{"formula": "TiSi2O6", "sg": "C222", "xc": "PBEsol", "atomic volume [A^3/atom]": 15.8}
{"formula": "rock-salt ScN", "sg": "Fm-3m", "xc": "PBE", "remark": "without LO-TO splitting", "highest optical phonon frequency at Γ [cm^-1]": 286, "experimental value": "ScN (Fm-3m): highest zone-centre phonon = 340.7 cm⁻¹ (film, spectroscopic ellipsometry)"}
{"formula": "MgCd₄Zn₃O₈", "sg": "Pm, no. 6", "case": "+2.4% axial strain in the [001] direction", "xc": "r2SCAN", "length of lattice vector a [Å]": 8.044, "cell length b [Å]": 3.367, "length of lattice vector c [Å]": 8.337, "ρ_calc [g/cm3]": 5.895, "average nearest-neighbor distance [Å]": 2.031, "shortest Zn–X distance (X in the first shell) [Å]": 1.963}
{"formula": "RuIr", "sg": "P4/mmm, no. 123", "case": "(001) biaxial strain, ε = +1.5%", "xc": "MACE-MPA-0 (machine-learned potential)", "remark": "without LO-TO splitting", "highest optical phonon frequency at Γ [cm^-1]": 129}
{"formula": "K3Sb", "sg": "P63/mmc", "case": "at 3 GPa", "xc": "vdW-DF-cx", "remark": "without LO-TO splitting", "highest optical phonon frequency at Γ [cm^-1]": 169}
{"formula": "LuInO₃", "sg": "C2/m, no. 12", "xc": "WC", "atomic volume [A^3/atom]": 13.7}
{"formula": "ordered Mo₀.₅W₀.₅Te₂", "case": "isolated sheet", "xc": "PBE", "EA [eV]": 3.52}
{"formula": "diamond-cubic Ge", "sg": "Fd-3m", "xc": "PBE0", "computed bandgap [eV]": 0.75}
{"formula": "ordered AlSe₀.₂₅S₀.₇₅", "sg": "Pm, no. 6", "xc": "r2SCAN", "remark": "without LO-TO splitting", "highest optical phonon frequency at Γ [cm^-1]": 492}
{"formula": "zinc-blende GaP", "sg": "F-43m", "case": "+2.4% biaxial strain in the (001) plane, other dimensions held", "xc": "GW (G₀W₀@PBE)", "computed bandgap [eV]": 1.81, "experimental value": "unstrained GaP (F-43m): band gap = 2.24 eV (300 K)"}
{"formula": "ordered GaAs₀.₅Sb₀.₅", "sg": "P3m1, no. 156", "xc": "PBEsol", "remark": "doubtful", "atomic volume [A^3/atom]": 25.6}
{"formula": "InGaN2", "sg": "P3m1", "case": "at 6 GPa", "xc": "PET-OMAD-S (machine-learned potential)", "remark": "without LO-TO splitting", "highest optical phonon frequency at Γ [cm^-1]": 674}
{"formula": "B3 magnesium sulfide", "xc": "CHGNet 0.3.0 (machine-learned potential)", "single-crystal elastic constant C11 [GPa]": 43.09, "single-crystal elastic constant C12 [GPa]": 49.28, "single-crystal elastic constant C44 [GPa]": 3.74}
{"formula": "WMo₂", "sg": "P-3m1, no. 164", "case": "+2.4% axial strain in the [0001] direction", "xc": "PBEsol", "length of lattice vector a [Å]": 4.403, "length of lattice vector c [Å]": 2.785, "ρ_calc [g/cm3]": 13.34, "average nearest-neighbor distance [Å]": 2.705, "shortest W–X distance (X in the first shell) [Å]": 2.708, "maximum first-shell bond length around tungsten [Å]": 2.785}
{"formula": "Fe2Se3O9", "sg": "P63/m", "xc": "PBE+U", "length of lattice vector a [Å]": 8.143, "length of lattice vector c [Å]": 7.498, "experimental value": "a = 7.872, c = 7.326 Å (single crystal, single-crystal X-ray diffraction)"}
{"formula": "rutile TiO2", "sg": "P42/mnm", "xc": "GW (G₀W₀@LDA)", "computed minimum vertical band gap [eV]": 3.268, "experimental value": "smallest direct gap = 3.2 eV (rutile)"}